compound & space group & theory & result & measured \\
\hline
Rb3Mo2F9 & R3m & r2SCAN+U & magnetization M 0.00 μB/atom & - \\
ReAlSi & I4mm, #107 & HSE & calculated electronic band gap 0.79 eV & - \\
CuMn2Ge2O6(OH)4 & P2_1/c, #14 & HSE & calculated smallest direct gap 3.24 eV & - \\
PtSnTe & P2_1/c, #14 & r2SCAN+rVV10 & atomic volume 24.0 Å3/atom & - \\
Fe2S3 & Imm2, #44 & r²SCAN & maximum altermagnetic spin splitting 0.31 eV; mean altermagnetic spin-splitting energy ⟨ΔE⟩ 0.069 eV; E(lowest non-altermagnetic order) − E(lowest altermagnetic order) 1.3 meV per magnetic atom & - \\
TaHS2 & P3m1, #156 & GGA-PBE & calculated ΔE (lowest direct gap − fundamental gap, free-standing 1L) 0.30 eV; isolated-layer ionization energy IE (work function if metallic) 3.85 eV; work function difference ΔΦ between the two faces of a free-standing layer 3.64 eV; calculated band gap shift of the free-standing single layer relative to the bulk 0.58 eV; areal magnetization of an isolated monolayer 0 μB per nm² & - \\
Ti2ON & I4_1/amd, #141 & r²SCAN & magnetization M 0.00 μB/atom & - \\
CuZnPS4 & I-4, #82 & r²SCAN & atomic volume 19.9 Å3/atom & - \\
K3Ag3Sb2 & R-3m, #166 & HSE & magnetization M 0.00 μB/atom & - \\
LiScVO4 & Imma, #74 & r2SCAN+U & calculated smallest direct gap 1.37 eV & - \\
Ca2Ni3Ru3B4 & P6/mmm, #191 & r²SCAN & magnetization M 0.00 μB/atom & - \\
stannite Cu2FeSnS4 & - & GGA-PBE & maximum local magnetic moment 2.98 Bohr magnetons; saturation magnetisation μ_0M_s 0.00 T; magnitude of the spin polarization at the Fermi level 0.0 %; magnetic energy difference ΔE = E_other − EFM (lowest-energy other order) -36 meV per magnetic atom & - \\
Li2HfF6 & P-31m, #162 & HSE & magnetization M 0.00 μB/atom & - \\
tetragonal PbTiO3 & - & GGA-PBE & atomic volume 14.1 Å3/atom & volume 12.68 Å³/atom (298 K, diffraction) \\
LuTl3 & Pm-3m, #221 & PET-MAD, Reuss's bound at 300 K (on a structure that the potential relaxed and DFT didn't) & KR (300 K, MLIP) 49 GPa & - \\
RbCu2F7 & P4/nbm, #125 & r²SCAN & magnetization M 0.00 μB/atom & - \\